First-principles data

formula  symmetry  system  method  remark  result  observed
Nb2V2C3  C2/m  (110) surface, 8.7 Å film  DFT (PBEsol)  -  density of electronic states g(E) within roughly 0.2 eV on either side of the Fermi level 0.646 states/eV per atom  -
Cs$_{2}$TlCl$_{5}$  I4mm  -  hybrid DFT (HSE06)  -  cell volume per atom 39 Å³ per atom  Cs2TlCl5 (Pnma): volume = 32.49 Å³/atom (diffraction)
Mg$_{4}$La$_{3}$  I4/mmm  neutral point defect $\mathrm{La_{i}}$, 35-atom supercell  DFT (r2SCAN)  -  displacement d$_{max}$ of the most displaced host atom 0.581 Å  -
Bi$_{2}$SO$_{6}$  C2/c  point defect $\mathrm{H_{O}}$ (site 1 of 3), 2.78% H doping  DFT (PBEsol)  -  calculated width of the largest electronic gap close to E$_{F}$ 2.287 eV; calculated energy of the lowest unoccupied state relative to the highest occupied state 0.328 eV  -
PtAl$_{4}$Ge  P4/mmm  (101) surface, 10.3 Å thick layer  DFT (PBEsol)  -  E$_{vac}$ − E$_{F}$ 4.0 eV  -
MoRh4Pt4  I4/mmm  -  SevenNet-0 (machine-learned potential)  -  c$_{44}$ 92.26 GPa; Poisson's ratio (Voigt–Reuss–Hill average) 0.383; longitudinal wave velocity of the polycrystalline aggregate 4.515 km s⁻¹; transverse sound velocity v$_{t}$ of the polycrystalline aggregate 1.966 km s⁻¹; Debye temperature Θ$_{D}$ from the average sound velocity 267.7 K  -
La4Y3AlO12  P-1  -  DFT (r2SCAN)  -  crystal density 6.067 g/cm³; mean nearest-neighbour distance 2.157 Å; unit-cell parameter a 5.734 Å; b-axis lattice constant 5.927 Å; c-axis length 8.387 Å; average nearest-neighbor distance around Y (CN = 6) 2.246 Å  -
HfTi$_{3}$Pd$_{2}$  P4mm  -  DFT (PBEsol)  -  K$_{0}$ 153 GPa  -
AuZn$_{4}$Ga  P4/mmm  -  mTASK  -  density of electronic states g(E) within roughly 0.2 eV on either side of the Fermi level 0.202 states/eV per atom  -
Rb2PdF3Br  Amm2  (110) surface, 5.4 Å film  HISS  doubtful: the cells may differ in a second way, such as a distortion that only some of them made, so their differences needn't come from the stated change  calculated band gap 4.2 eV  -
Ca7Mg2N6  C2/m  O substituting for N (5-fold site), 1 in 12  DFT (PBEsol)  -  cell spin magnetic moment 0.944 Bohr magnetons; max. atomic spin moment m$_{s}$ 0.039 Bohr magnetons  -
MgCrP2O7  C2  -  B3LYP  -  calculated width of the largest electronic gap close to E$_{F}$ 4.181 eV; calculated energy of the lowest unoccupied state relative to the highest occupied state 4.181 eV; max. atomic spin moment m$_{s}$ 3.392 Bohr magnetons  -
Ca2PdAu  -  (110) film, about 10 Å thick, with Mg for the outermost Ca  DFT (PBEsol)  -  E$_{vac}$ − E$_{F}$ 3.8 eV  -
CdCN$_{2}$  R$\bar{3}$m  point defect $\mathrm{Ti_{Cd}}$, site fraction 1/16  TASK  -  cell spin magnetic moment 1.998 Bohr magnetons; max. atomic spin moment m$_{s}$ 1.615 Bohr magnetons  -
AgAuTe  C2/m  -  DFT (PBEsol)  -  unit-cell parameter a 7.517 Å; b-axis lattice constant 6.598 Å; c-axis length 5.671 Å  -
Ir3S8  R-3  -  DFT (PBEsol)  -  ΔH$_{f}$ -0.4 eV atom⁻¹  -
AlB2-type HfB$_{2}$  P6/mmm  (10$\bar{1}$1) surface, 14.9 Å thick layer  HSE03  doubtful: it includes the strain energy of another functional's geometry  specific surface energy 3.1 J/m^2  -
B-Ta2O5  C2/c  Au substituting for Ta, 1 in 12  rev-vdW-DF2  doubtful: it includes the strain energy of another functional's geometry  substitution energy 12.2 eV  -
CaLaRh$_{2}$Sn$_{4}$  P$\bar{1}$  -  N12  doubtful: it includes the strain energy of another functional's geometry  excess enthalpy over a mechanical mixture of Cmcm CaRhSn$_{2}$ and Cmcm LaRhSn$_{2}$ -1.795 meV atom⁻¹  -
Ba$_{3}$SiO$_{5}$  P$\bar{4}$3m  point defect $\mathrm{Sb_{Si}}$, site fraction 1/4  hybrid DFT (HSE06)  -  calculated width of the largest electronic gap close to E$_{F}$ 2.213 eV; calculated energy of the lowest unoccupied state relative to the highest occupied state 1.234 eV; cell spin magnetic moment 1 Bohr magnetons; max. atomic spin moment m$_{s}$ 0.142 Bohr magnetons  -
Co2NbGe2  I4/mmm  -  DFT (r2SCAN)  -  Debye temperature Θ$_{D}$ from the average sound velocity 426.2 K  -
BaPtAl$_{2}$  R3m  (11$\bar{2}$0) surface, 4.4 Å thick layer  hybrid DFT (HSE06)  -  density of electronic states g(E) within roughly 0.2 eV on either side of the Fermi level 0.754 states/eV per atom  -
CoAg$_{4}$Al$_{3}$  Pmm2  point defect $\mathrm{Pd_{Co}}$, site fraction 1/4  DFT (PBEsol)  -  density of electronic states g(E) within roughly 0.4 eV on either side of the Fermi level 0.423 states/eV per atom  -
Mo$_{3}$VSeTe$_{7}$  P3m1  point defect $\mathrm{As_{Te}}$ (site 6 of 7), site fraction 1/21  hybrid DFT (HSE06)  doubtful: the moment doesn't fit the electron count, so bands are partly filled on this k-mesh  calculated energy of the lowest unoccupied state relative to the highest occupied state 0.000 eV; cell spin magnetic moment 3.5 Bohr magnetons; max. atomic spin moment m$_{s}$ 1.570 Bohr magnetons  -
GeC  P2/m  neutral O interstitial, 32-atom cell  rVV10  -  calculated energy of the lowest unoccupied state relative to the highest occupied state 0.072 eV  -
Pb$_{2}$Sn$_{4}$S$_{3}$Se$_{3}$  P$\bar{3}$m1  (10$\bar{1}$0) surface, 10.8 Å thick layer  DFT (r2SCAN)  -  ionization potential (IP) 4.7 eV  -
LaTiSb2  P4/nmm  -  DFT (r2SCAN)  -  unit-cell parameter a 4.305 Å; c-axis length 11.53 Å; crystal density 6.690 g/cm³; mean nearest-neighbour distance 3.009 Å; minimum nearest-neighbour distance 2.833 Å  -
In$_{2}$GeS  I$\bar{4}$2d  (110) surface, 6.3 Å thick layer  PET-OMAD-S (machine-learned potential)  -  specific surface energy 0.5 J/m^2  -
Ag$_{4}$Al$_{3}$  R3m  (11$\bar{2}$0) surface, 7.3 Å thick layer  DFT-LDA  -  E$_{vac}$ − E$_{F}$ 4.3 eV  -
In$_{4}$Al$_{4}$P$_{6}$SbAs  Cm  -  optB88-vdW  doubtful: it includes the strain energy of another functional's geometry  excess enthalpy over a mechanical mixture of R3m In$_{2}$Al$_{2}$P$_{3}$Sb and R3m In$_{2}$Al$_{2}$P$_{3}$As 2.116 meV atom⁻¹  -
FeRh$_{2}$Co  I$\bar{4}$m2  (100) surface, 7.3 Å thick layer  DFT (PBEsol)  -  mean nearest-neighbour distance 2.512 Å; slab thickness between the outermost nuclei 5.418 Å; minimum nearest-neighbour distance 2.479 Å  -
MoPt$_{2}$Ag  P4/mmm  -  PET-MAD-S 1.6 (machine-learned potential)  without LO-TO splitting  top zone-centre optical mode 222 cm⁻¹  -